Calculated properties

## Mg2Zn2Se3Te (C2)
PBEsol results
bulk modulus: 52 GPa

## SrPdF6 (Fm-3m)
HSE06 results
formation energy from the elements: -2.42 eV/atom

## In2Ga2AlAs5 (I-4m2), under biaxial strain of -1.6% in the (001) plane
r2SCANh+SOC results
calculated direct gap E_g,dir: 1.211 eV
E_strain: 4.364 meV atom⁻¹
average of the two in-plane principal stresses (tension taken as positive): -1.798 GPa

## Zn4SSe2Te (I-42m)
HSE06 results
V/N: 23.6 Å³/atom

## Cu2In2SO3 (Cm)
optPBE-vdW results
V/N: 15.5 Å³/atom

## cesium lead iodide (R-3c)
HSE06 results
crystal density: 4.777 g/cm3
mean nearest-neighbour (NN) spacing: 3.348 Å
a: 9.009 Å
unit cell dimension c: 21.39 Å
mean I-site bond distance (CN = 2): 3.209 Å

## Fr6H2BrCl3 (Cm), under biaxial strain of +1.5% in the (100) plane
PET-MAD-S 1.6 (machine-learned potential) results
E_strain: 1.129 meV atom⁻¹
average of the two in-plane principal stresses (tension taken as positive): 0.282 GPa

## Ni2CuAl (Pmmm)
TM results
formation energy from the elements: -0.35 eV/atom
lab value: Ni2CuAl (alloy, Pm-3m): formation enthalpy -155.6 kJ/mol (high-temperature direct reaction calorimetry)

## CaCdAsH (P6_3mc), +1.5% strain along [11-20], no Poisson relaxation
GAM results
E_strain: 0.979 meV atom⁻¹
uniaxial stress (tension positive): 1.083 GPa

## TaMo5 (P-3m1)
PBEsol results
bulk modulus: 268 GPa

## ScVO3 (R3c)
r2SCAN+D3(BJ)-ATM results
magnetization M: 0.40 μB per atom

## gamma′-tetracobalt nitride, under biaxial strain of -1.5% in the (111) plane
AM05 results
V/N: 9.7 Å³/atom

## Cs3RbAu2P2 (Pm), under biaxial strain of -1.5% in the (001) plane
r2SCAN-L results
calculated band gap: 0.89 eV

## SrCaBi2O6 (R3)
PBEsol results
lowest q = 0 optical phonon frequency ν_opt (minus sign if imaginary): 93.64 1/cm
average ε_∞: 5.138
directionally averaged long-wavelength refractive index: 2.267
birefringence Δn (n_e − n_o): 0.005

## Ni4PdPt3 (I4/mmm)
LDA results
magnetization M: 0.43 μB per atom

## BaRu2BGe2 (P4/mmm)
HISS results
N(E) within ~0.2 eV of E_F: 0.220 states/eV per atom

## LaPt2Sn (R-3m)
r²SCAN results
N(E) within ~0.2 eV of E_F: 0.476 states/eV per atom
direction-averaged Drude plasma frequency: 5.462 eV
ω_p (basal plane): 6.194 eV
unscreened plasma frequency along c: 3.571 eV
⟨ρλ⟩ (orientational average): 13.36 10⁻¹⁶ Ω m²
ρ_0λ within the basal plane: 10.60 10⁻¹⁶ Ω m²

## WRu3 (Pm-3m)
HSE06 results
N(E) within ~0.2 eV of E_F: 0.710 states/eV per atom
Fermi-surface average of v_F: 5.895 10⁵ m/s

## TlNbO4 (Pnc2), at the lattice parameters of InNbO4
r2SCAN+D3(BJ)-ATM results
static dielectric constant ε_0: 29.2

## Y3CuO6 (P2/m)
PBEsol results
reciprocal of the direction-averaged inverse hole effective mass: 1.160 mₑ
highest Γ-point phonon frequency of the simulation cell: 664.8 1/cm

## TiMoSi3C5 (P3m1), under biaxial strain of +1% in the (0001) plane
MS2 results
N(E) within ~0.2 eV of E_F: 0.302 states/eV per atom

## MgLu3O (Pm-3m), under biaxial strain of +3% in the (111) plane
HISS results
remark: without LO-TO splitting
ω_max(Γ): 310 1/cm

## Co2AlNi2 (C2/m)
SevenNet-0 (machine-learned potential) results
lowest q = 0 optical phonon frequency ν_opt (minus sign if imaginary): 160.9 1/cm

## Y2SeS2 (C2/m)
r2SCAN+D3(BJ) results
m_e*: 0.44 mₑ